First-principles data

* CaHfN2 (I41/amd): HSE12s computed minimum direct band gap 1.198 eV, hole eff. mass (directional harmonic avg.) 0.414 m0
* FeMn5 (Cm), +1.6% isotropic strain within the (100) plane: HSEsol density of states within about 0.2 eV of the Fermi energy 0.822 states/eV per atom
* HgMg4Te5 (R3m): PET-MAD-S 1.6 (machine-learned potential) lowest optical phonon frequency at Γ (imaginary shown as negative) 18.17 cm-1
* PuTl3 (Pm-3m): GGA-PBEsol incompressibility 57 GPa
* GeSiTa4V6 (P-3m1), -1% isotropic strain within the (0001) plane: SCAN computed band gap 0.00 eV
* CaCo4O4Sr (I422): r²SCAN density 4.568 g/cc, average nearest-neighbor distance 2.038 angstrom, lattice constant a 6.354 angstrom, cell length c 7.698 angstrom, mean distance between the oxygen site and the 3 closest atoms 1.873 angstrom
* InLuOSe2 (P4/nmm): HSE computed band gap 1.45 eV
* wurtzite mercury selenide: PET-MAD-S 1.6 (machine-learned potential) formation enthalpy -0.26 eV/atom; vs measured: HgSe (F-43m): formation enthalpy = -43.3 kJ/mol
* MgP2O6 (P-31m): r²SCAN formation enthalpy -2.44 eV/atom
* chlorine (Cl) (Cmce), P = 1.5 GPa: r2SCAN+D3(BJ) cell volume per atom 23.5 Å³/atom; vs measured: Cl (Cmce) at ambient pressure: volume = 29.12 Å³/atom (160 K, diffraction)
* Cr2La3N6 (I4/mmm), collinear AFM, moments changing sign from one (110) plane to the next: MS-PBEl density of states within about 0.4 eV of the Fermi energy 0.511 states/eV per atom, largest atomic spin magnetic moment 1.269 μ_B
* Br2Cl4KMoRb (C2), +2.4% [001] uniaxial strain: HSE net magnetic moment μ 0.22 μB/atom